Calculated properties

r2SCAN+D3(BJ)-ATM+SOC run on La₂Cu₂Al₅Ga (Amm2) finished: atomic volume = 19.2 Å³ per atom
GW (G0W0@r2SCAN) run on tritin tetroxide (Pbam), (100) surface, 10.9 Å slab finished: theoretical band gap E_g = 2.33 eV; vs experiment: bulk Sn3O4 (phase not stated): band gap = 2.9 eV (approximate value)
r²SCAN run on CaPt₃PdB (P6/mmm), neutral boron monovacancy, 36 atoms per supercell finished: density of states within about 0.4 eV of the Fermi energy = 0.446 states/eV per atom
CHGNet 0.3.0 (machine-learned potential) run on GdPdTl (P6̄2m) finished: atomic volume = 23.3 Å³ per atom; vs experiment: volume = 22.09 Å³/atom (diffraction)
PET-OMat-S (machine-learned potential) run on Hf₂Zr₃Ti₅Zn₁₀ (I4mm) finished: mixing energy relative to HfZr₄Zn₅ and HfTi₄Zn₅ in the P4/mmm structure = 8.670 meV/atom
HSE run on Cr₂TeO₆ (P4₂/mnm), (001) surface, 13.7 Å slab finished: maximum site-projected spin moment = 2.609 Bohr magnetons
optB86b-vdW run on Nb₅W₄Al (P4/mmm), neutral aluminum antisite on the tungsten site (14-fold site), 40 atoms per supercell, pure elements as reference (remark: doubtful: it includes the strain energy of another functional's geometry) finished: defect formation energy = 0.07 eV
PET-OMat-S (machine-learned potential) run on LuCo₂Ge₂ (I4/mmm) finished: heat of formation = -0.57 eV per atom